## rhombohedral In<sub>3</sub>Al<sub>2</sub>P<sub>4</sub>As (R3m, no. 160), (11-20) face, slab thickness = 4.0 Å
LDA results
electron affinity: 3.95 eV

## trigonal CaCd<sub>2</sub>Sb<sub>2</sub> (P-3m1, no. 164), (10-11) face, slab thickness = 10.6 Å
PBEsol results
electron affinity: 3.90 eV

## SbGaSe<sub>2</sub>Te, two-dimensional crystal
PBE results
remark: doubtful
electron affinity: 4.20 eV

## β-silicon nitride, (0001) face, slab thickness = 7.3 Å
r2SCAN results
electron affinity: 3.70 eV
experimental value: Si3N4 (amorphous): electron affinity = 2 eV

## Cd2ZnSTe2 (P3m1), (11-20) surface, 4.3 Å film
PBE results
electron affinity: 3.18 eV

## 2H-molybdenum ditelluride (P6<sub>3</sub>/mmc, no. 194), two-dimensional crystal, 3 ML
r2SCAN+rVV10 results
electron affinity: 3.97 eV
experimental value: MoTe2 (P63/mmc): electron affinity = 4.14 eV (film, 5.6 nm, UPS valence edge combined with the Tauc gap)

## trigonal GeSiCSn (P3m1, no. 156), (11-20) face, slab thickness = 7.4 Å
PBEsol+D3 results
electron affinity: 4.34 eV

## InGaSb2 (P3m1), (11-20) surface, 6.7 Å film
PBEsol results
electron affinity: 4.45 eV

## BiVO4 (P4/nbm), (100) surface, 11.2 Å film
HSE06+D3(BJ) results
electron affinity: 4.99 eV

## Al<sub>6</sub>C<sub>3</sub>SeS<sub>2</sub>, thin (10-10)-oriented layer, film thickness ca. 10 Å, Miller–Bravais indices {11-20} in the hexagonal parent, Ga substitution at the outermost Al positions
PBEsol results
electron affinity: 3.59 eV

## monoclinic Sb<sub>4</sub>Se<sub>3</sub>Te<sub>3</sub> (Pm, no. 6), two-dimensional crystal, 2 ML
r2SCAN results
remark: doubtful
electron affinity: 4.77 eV

## rutile germanium dioxide (P4<sub>2</sub>/mnm, no. 136), (100) face, slab thickness = 6.7 Å
PBE results
electron affinity: 6.25 eV

## monoclinic InGa<sub>3</sub>Se<sub>4</sub> (P2<sub>1</sub>/m, no. 11), two-dimensional crystal, 3 ML
PBE+D3(BJ) results
remark: doubtful
electron affinity: 4.25 eV

## rhombohedral SnSiGe<sub>2</sub> (R3m, no. 160), (11-20) face, hydrogen-terminated film, 6.2 Å thick
PBEsol results
electron affinity: 3.42 eV

## Cd2PI (P3m1), (11-20) surface, 10.9 Å film
PBE results
electron affinity: 3.93 eV

## trigonal K<sub>2</sub>PtC<sub>2</sub> (P-3m1, no. 164), (11-20) face, slab thickness = 10.4 Å
r2SCAN+rVV10 results
electron affinity: 1.52 eV

## rocksalt magnesium oxide, (110) face, slab thickness = 10.5 Å
r2SCAN results
electron affinity: 2.27 eV
experimental value: MgO (Fm-3m): electron affinity = 1 eV

## monoclinic zirconium titanate (C2/m, no. 12), (100) face, slab thickness = 5.1 Å
PBEsol results
electron affinity: 3.64 eV

## CdCl2-type CoCl2 (R-3m), sheet, 4 layers
rVV10 results
electron affinity: 6.08 eV

## wurtzite zinc oxide (P6<sub>3</sub>mc, no. 186), (10-10) face, slab thickness = 11.2 Å
LDA results
electron affinity: 5.04 eV
experimental value: electron affinity = 4.6 eV (single crystal, (10-10) face, sputtered and annealed, extrapolated to time zero after annealing, ARUPS)

## orthorhombic In<sub>2</sub>GaAs<sub>2</sub>Sb (Imm2, no. 44), (010) face, slab thickness = 13.1 Å
PBE results
electron affinity: 4.12 eV

## trigonal zirconium molybdate (P-3m1, no. 164), two-dimensional crystal, 2 ML
vdW-DF-cx results
electron affinity: 5.70 eV

## monoclinic BiSbTe<sub>3</sub> (P2/m, no. 10), two-dimensional crystal, thickness 1 layer
revPBE+D3(BJ) results
electron affinity: 4.18 eV

## zinc selenide, thin (11-20)-oriented layer, thickness ≈ 8 Å, Te substituted for the outermost Se
r2SCAN+D4+SOC results
electron affinity: 3.20 eV